When NiTiSi$_4$ (space group R$\bar{3}$m, no. 166) (under uniaxial strain of -1.5% in the [11$\bar{2}$0] direction) is calculated with DFT-PBEsol, the lowest optical phonon at the zone centre (negative if imaginary) is 156.7 cm⁻¹.

We ran BEEF-vdW on InCaGe (space group P3m1, no. 156) and found that its volume is 27.3 Å³/atom.

We ran DFT (r2SCAN) on ordered TiPtS$_{3.5}$Te$_{0.5}$ (space group Cm, no. 8) and found that its computed band gap is 0.16 eV.

We ran hybrid DFT (HSE06) on Y$_2$LaNO$_2$ (space group P$\bar{3}$m1, no. 164) (same cell size and shape as LaSc$_2$NO$_2$) and found that its computed band gap is 0.00 eV.

When ZnNiPdCa$_2$ (space group Imm2, no. 44) (at p = 20 GPa) is calculated with PBEsol+DMFT, the largest lasting moment of a d shell in the paramagnet is 0.016 μB, the largest instantaneous moment of a d shell is 0.810 μB and the mass enhancement of the quasiparticles is 1.030.

We ran r²SCAN+D3(BJ) on VRb$_2$Cl$_3$F (space group Immm, no. 71) (under uniaxial strain of +0.8% in the [001] direction) (remark: not the ground state) and found that its computed band gap is 1.31 eV.

When BaF6Sn (space group R-3m, No. 166) (+2% uniaxial deformation along [11-20]) is calculated with DFT (r2SCAN), the volume is 15.3 Å³/atom.

We ran optB88-vdW on Ta$_2$K$_3$AsO$_9$ (space group P$\bar{3}$m1, no. 164) and found that its volume is 12.1 Å³/atom.

When Rb2PbCd2Se4 (space group C2/m) is calculated with PET-OMat-S+D3(BJ) (machine-learned potential), the shear modulus (Hill average) is 14.02 GPa, the Young's modulus (Hill average) is 35.64 GPa, the Poisson's ratio (Hill average) is 0.271, the longitudinal speed of sound in a polycrystal is 2.844 km/s, the transverse speed of sound in a polycrystal is 1.594 km/s and the elastic Debye temperature is 168.7 K.

We ran DFT-PBEsol on Ni$_4$ZrHf$_2$Sb$_4$ (space group I$\bar{4}$2m, no. 121) and found that its elastic constant C33 is 216.9 GPa, its elastic constant C44 is 64.27 GPa, its Poisson's ratio (Hill average) is 0.263, its longitudinal speed of sound in a polycrystal is 4.882 km/s, its transverse speed of sound in a polycrystal is 2.767 km/s and its elastic Debye temperature is 340.2 K.

When Rb2KTeH (space group P4/mmm) is calculated with DFT-PBEsol, the computed band gap is 2.36 eV.

We ran DFT (r2SCAN) on ZnNiAs (space group P4/nmm, no. 129) and found that its lattice constant a is 3.944 Å, its lattice constant c is 5.523 Å, its density is 7.691 g/cm³ and its mean distance to the nearest neighbour is 2.451 Å.

When PtRuMoW (space group Ama2, no. 40) is calculated with r²SCAN+SOC, the computed band gap is 0.00 eV.

When Ti6C (space group Cmmm) (on the lattice of Ti6O) is calculated with DFT (r2SCAN), the electron-phonon coupling constant λ is 0.395 and the electrons' mean free path at 300 K is 3.016 nm.

We ran DFT (LDA) on CdPt$_3$ (space group P$\bar{6}$m2, no. 187) and found that its density of states within about 0.2 eV of the Fermi level is 1.041 states/eV per atom and its mean Fermi velocity is 3.864 10⁵ m/s.

We ran hybrid DFT (HSE06) on wurtzite cadmium oxide (remark: doubtful: it includes the strain energy of another functional's geometry) and found that its energy relative to the zinc blende structure is -14.89 meV/atom.

We ran rVV10 on Sn$_3$TiS$_5$Se$_3$ (space group P3m1, no. 156) (remark: doubtful: the gap is so narrow that the bands may be inverted) and found that its electron effective mass is 0.51 m_e.

We ran DFT (r2SCAN) on Mg$_3$Te$_2$Se (space group Immm, no. 71) and found that its hole mass (harmonic mean over directions) is 0.512 m_e.

We ran PET-MAD-S 1.6 (machine-learned potential) on CdS (space group R3m) and found that its volume is 25.4 Å³/atom. Experimentally, CdS (F-43m) has a volume of 24.81 Å³/atom (diffraction).

We ran DFT (r2SCAN) on Ti$_2$HfBa$_3$P$_6$ (space group C2/m, no. 12) and found that its density is 5.153 g/cm³, its mean distance to the nearest neighbour is 2.736 Å, its lattice constant a is 6.752 Å, its lattice constant b is 11.68 Å, its lattice constant c is 7.470 Å and its β of the conventional cell is 107.5 °.

We ran DSH on germanium disulfide (GeS$_2$) (space group Pna2$_1$, no. 33) (same cell size and shape as SiS$_2$) and found that its computed smallest direct gap is 4.062 eV.

We ran MGGAC on Ga$_2$InBSb$_3$P (space group Cm, no. 8) (same cell size and shape as InGa$_2$BAs$_3$P) and found that its density of states within about 0.2 eV of the Fermi level is 0.060 states/eV per atom.

When AgAu$_2$Cu$_2$ (space group C2/c, no. 15) is calculated with DFT-PBEsol, the longitudinal speed of sound in a polycrystal is 3.752 km/s, the transverse speed of sound in a polycrystal is 1.462 km/s and the elastic Debye temperature is 200.9 K.

We ran DFT-PBEsol on AlGa$_3$In$_2$N$_6$ (space group P3m1, no. 156) and found that its formation energy is -0.46 eV/atom.

When ordered GaAs$_{0.625}$Sb$_{0.375}$ (space group R3m, no. 160) is calculated with HISS, the computed smallest direct gap is 0.453 eV.

We ran SevenNet-0+D3(BJ) (machine-learned potential) on WScAcO$_6$ (space group P312, no. 149) and found that its elastic constant C44 is 42.27 GPa, its Poisson's ratio (Hill average) is 0.350, its longitudinal speed of sound in a polycrystal is 4.917 km/s, its transverse speed of sound in a polycrystal is 2.362 km/s and its elastic Debye temperature is 322.9 K.

When ordered PbSnS$_{0.5}$Se$_{1.5}$ (space group Pmm2, no. 25) (under uniaxial strain of -1.5% in the [010] direction) is calculated with r²SCAN+SOC, the volume is 27.5 Å³/atom.

When CdPb$_3$STe$_3$ (space group R3m, no. 160) is calculated with hybrid DFT (HSE06), the lattice constant a is 4.434 Å, the lattice constant c is 43.29 Å, the density is 7.763 g/cm³ and the mean distance to the nearest neighbour is 3.081 Å.

We ran HSEsol on InRbO$_2$ (space group R3m, no. 160) (remark: doubtful) and found that its hole mass (harmonic mean over directions) is 1.643 m_e.

When ZnCs4P2 (space group No. 166) ((0001)-plane biaxial strain: +1.6%) is calculated with DFT (r2SCAN), the strain normal to the (0001) plane is -0.625 %.

When MgSr$_2$P$_2$ (space group Cmc2$_1$, no. 36) is calculated with DFT (r2SCAN), the lowest optical phonon at the zone centre (negative if imaginary) is 85.08 cm⁻¹, the mean lattice thermal conductivity at 300 K is 3.429 W/(m K) and the mean lattice thermal conductivity at 300 K with a single isotope of each element is 3.458 W/(m K).

We ran PET-OMAD-S (machine-learned potential) on ordered Hg$_{0.2}$Zn$_{0.8}$Se$_{0.8}$Te$_{0.2}$ (space group Imm2, no. 44) (remark: without LO-TO splitting) and found that its highest zone-center phonon is 220 cm-1.